compound  symmetry  case  measured  functional  remark  result
In2Ag5AuO4  Pm, monoclinic  -  -  PW91  -  density of states within about 0.4 eV of the Fermi energy 0.155 states/eV per atom
PdNiGeSi  Pmc21, orthorhombic  -  -  PET-OMat-S (machine-learned potential)  -  cell volume per atom 14.4 A^3/atom
(110)-oriented Li3PS2Se2 surface  Fmm2, orthorhombic  5.8 Å thick film  -  DFT (PBE)  -  ionization potential 5.45 eV
LiC  Immm  (010) surface, 12.0 Å film  -  DFT (PBEsol)  -  surface energy γ 0.94 J m-2
(11-20)-oriented norsethite BaMgC2O6 surface  R-3m, rhombohedral  5.0 Å thick film  -  PBE0@PBE  -  E_vac − E_CBM 1.73 eV
(110)-oriented VNiSi surface  F-43m, cubic  7.7 Å thick film  -  DFT (PBEsol)  -  ionization potential 4.89 eV
ordered W0.5Mo0.5SeTe  P3m1, trigonal  neutral molybdenum vacancy (next to 6 Se), supercell size: 36 atoms, reference: pure elements  -  PET-OMat-S (machine-learned potential)  doubtful: it includes the strain energy of another functional's geometry  formation energy 4.46 eV
Ba3MgZn2B3O9F3  R3, rhombohedral  -  -  vdW-DF-cx  -  m_h* (harmonic average over directions) 2.117 m0
BiTaSe4  Cm  sheet, 1 layer  -  PBE+D3(BJ)  -  mean nearest-neighbor separation 2.632 Å; thickness between the outermost atoms 3.479 Å; unit-cell parameter a 3.586 Å; unit cell dimension b 6.802 Å
(010)-oriented ordered Cs0.2K0.8 surface  C2/m, monoclinic  14.7 Å thick film  -  optB86b-vdW  doubtful: it includes the strain energy of another functional's geometry  surface energy γ 0.13 J m-2
CrB-type NbB  Cmcm, orthorhombic  selenium substitutional on boron, site fraction 1/14  -  r²SCAN+SOC  -  density of states within about 0.4 eV of the Fermi energy 0.297 states/eV per atom
wurtzite BP  -  gallium substitutional on boron, site fraction 1/18  undoped BP (F-43m): band gap 2.1 eV  HSE06@PBE  -  calculated largest gap near E_F 1.731 eV; calculated HOMO-LUMO energy gap ΔE_HL 1.731 eV
InI  Cmcm, orthorhombic  -  formation enthalpy -116.3 kJ/mol, or -0.6027 eV/atom (298 K)  r²SCAN+D4  doubtful: it includes the strain energy of another functional's geometry  formation energy -0.70 eV atom⁻¹
Nb2Si3C5  R3m, rhombohedral  tantalum substitutional on niobium (site 2 of 2), 16.7% Ta substitution  -  DFT (PBEsol)  -  density of states within about 0.4 eV of the Fermi energy 0.346 states/eV per atom
Cs2PtF6  Fm-3m, cubic  -  Cs2PtF6 (P-3m1): refractive index 1.568 (powder, at 589 nm, in the basal plane, grain immersion in white light)  DFT (r2SCAN)  -  relative permittivity ε_r (electronic contribution, averaged over directions) 2.235; directionally averaged long-wavelength refractive index 1.495; signed birefringence (n_ε − n_ω) 0.000
(100)-oriented ordered Sn0.5Si0.5O2 surface  I-4, tetragonal  8.0 Å thick film  -  DFT (LDA)  -  E_vac − E_CBM 5.93 eV